First-principles data

PBE+D4 run on N2 O1 Si2 (Cmc2_1), (010) slab, thickness t = 8.3 Å finished: EA = 3.55 eV
r²SCAN run on orthorhombic GeS (Pnma), sheet, 4 layers finished: EA = 3.57 eV [expt.: GeS (Pnma): electron affinity 4.11 eV (photoemission ionisation energy minus band gap)]
PBEsol run on orthorhombic InS (Pnnm), (001) slab, thickness t = 5.9 Å finished: EA = 4.77 eV
LDA run on ordered Mg0.75Zn0.25O (P3m1), (11-20) slab, thickness t = 4.8 Å finished: EA = 3.29 eV
PBE run on Hf2 S2 Se3 Te3 Zr2, sheet finished: EA = 5.02 eV
PBE run on Ca1 F2 (Fm-3m), (111) slab, thickness t = 9.6 Å finished: EA = 1.45 eV
PBEsol run on CuPt-ordered In2PAs (R3m), (11-20) surface, 4.2 Å film finished: EA = 3.64 eV
HSE06@PBE run on chalcopyrite ZnSnP2 (I-42d), (110) slab, thickness t = 4.0 Å finished: EA = 3.99 eV [expt.: ZnSnP2 (chalcopyrite, I-42d): electron affinity 4.25 eV]
PBE run on zinc blende Si0.5Ge0.5, (110) slab, H-terminated 3.9 Å slab finished: EA = 2.81 eV
PBE+D3(BJ) run on ordered Cd0.5Zn0.5S (P3m1), (11-20) slab, thickness t = 5.9 Å finished: EA = 3.73 eV
LDA run on α-GeSe (Pnma), sheet, 3 layers finished: EA = 3.88 eV [expt.: GeSe (Pnma): electron affinity 4.27 eV (ionisation energy less the band gap)]
LDA run on 3R-MoS2 (R3m), sheet, 1L finished: EA = 4.23 eV [expt.: MoS2 (P63/mmc): electron affinity 4 eV]